DFT results

r2SCAN+rVV10 run on Cs2YbCl4 in I4/mmm finished: energy of formation = -2.53 eV per atom
DFT (r2SCAN) run on tetragonal Ag2Zn3ZrF12 in P4/mmm finished: density = 4.59 g/cm³, energy above competing phases = 145 meV/atom, cohesive energy = 4.01 eV/atom, states at Fermi level = 0.03 per eV per atom
r2SCAN+rVV10 run on trigonal K3AgCr2O8 in P-3m1 finished: theoretical band gap = 2.39 eV
HSEsol run on hexagonal SrAgP in P6_3/mmc finished: volume = 22.7 Å³ per atom
r2SCAN+rVV10 run on cubic double perovskite Ba2AgIO6 finished: net moment = 0.00 μB per atom
DFT (r2SCAN) run on chalcopyrite CdGeP2 finished: energy of formation = -0.17 eV per atom [expt.: formation enthalpy = -0.252 eV/atom]
r2SCAN+rVV10 run on tetragonal NaLaFe4P4 in P4/mmm, spin polarisation off finished: energy of formation = -0.64 eV per atom
r2SCAN+rVV10 run on hexagonal Pa3NbSb5 in P6_3/mcm finished: net moment = 0.37 μB per atom
r2SCAN+rVV10 run on rhombohedral Hf2OsTe2 in R3m finished: density = 10.33 g/cm³, energy above competing phases = 530 meV/atom, cohesive energy = 5.76 eV/atom, states at Fermi level = 0.39 per eV per atom
r2SCAN+U run on cubic RaBaFeMoO6 in F-43m finished: net moment = 0.00 μB per atom
hybrid DFT (HSE06) run on rhombohedral AgBiSe2 in R-3m finished: theoretical least direct gap = 1.44 eV, density = 7.91 g/cm³ [expt.: AgBiSe2 (P-3m1): density = 7.95 g/cm³ (300 K, X-ray density)]
hybrid DFT (HSE06) run on CsRbSr2F6 in Fm-3m finished: theoretical least direct gap = 8.06 eV
DFT (r2SCAN) run on orthorhombic MnZnGe2As4 in Pmc2_1 finished: largest atomic moment = 4.02 μB, magnetisation = 0.00 T, lead of parallel spins over the best other order = -141.6 meV per magnetic atom
DFT (r2SCAN) run on rhombohedral CoMnS2 in R3m finished: density = 3.79 g/cm³, energy above competing phases = 21 meV/atom, cohesive energy = 4.26 eV/atom
hybrid DFT (HSE06) run on triclinic KBaPtF7 in P1 finished: theoretical least direct gap = 4.85 eV
DFT (r2SCAN) run on cubic V2TcSi in F-43m finished: volume = 13.3 Å³ per atom
DFT (r2SCAN) run on tetragonal LiPd2ScTe2 in P-4m2 finished: bulk modulus = 78 GPa
r2SCANh run on Cs2HfS3 in Cmcm finished: volume = 33.6 Å³ per atom
r2SCAN+U run on tetragonal Cs9Cr5O12Cl12 in I4/m (remark: the magnetic order is undecided) finished: net moment = 0.08 μB per atom
r2SCAN+U run on rhombohedral FeTiO3 in R-3, spin polarisation off finished: density = 5.17 g/cm³ [expt.: FeTiO3 (ilmenite, R-3): density = 4.7 g/cm³]
r2SCAN+U run on tetragonal MnMoO4 in I4_1/a finished: net moment = 0.00 μB per atom
DFT (LDA) run on rhombohedral Be3Al2Si5C8 in R3m finished: theoretical least direct gap = 1.52 eV
DFT-PBE run on tetragonal Cr2NiPt in I4/mmm finished: largest atomic moment = 2.24 μB, magnetisation = 0.00 T, size of the spin polarisation at Fermi level = 0.0 %
DFT-PBE run on K3Au3P2 in R-3m finished: density = 5.68 g/cm³, energy above competing phases = -94 meV/atom, cohesive energy = 2.85 eV/atom
DFT (r2SCAN) run on monoclinic Pt3VO8 in C2/m finished: energy of formation = -1.15 eV per atom
DFT (r2SCAN) run on orthorhombic CuIrS2 in Pnma finished: theoretical band gap = 0.72 eV
DFT-PBE run on Ca2Er2Mg3 in I4/mmm finished: shear modulus = 18 GPa, Young's modulus = 45 GPa
DFT (r2SCAN) run on hexagonal NaAg3SeS in P-6m2 finished: energy of formation = -0.44 eV per atom
DFT (r2SCAN) run on tetragonal LaMn2TaO6 in P4_2/n finished: largest atomic moment = 4.10 μB, magnetisation = 0.00 T, lead of parallel spins over the best other order = -34 meV per magnetic atom
r2SCAN+rVV10 run on cubic BiXeBr3 in Fd-3m finished: density = 4.41 g/cm³, energy above competing phases = 94 meV/atom, cohesive energy = 1.99 eV/atom
r2SCAN+rVV10 run on MgAl2S4 in Pmn21 finished: volume = 21.7 Å³ per atom [expt.: MgAl2S4 (Pnma): volume = 19.10 Å³/atom (diffraction)]
DFT (r2SCAN) run on triclinic Tl3MnFeTe4 in P1 finished: density = 6.52 g/cm³, cohesive energy = 2.91 eV/atom